Simulation summary

## galena (PbS) [Fm-3m]
HSE06+D3 results
volume: 25.3 Å³/atom
measured: volume = 26.06 Å³/atom (250 K, diffraction)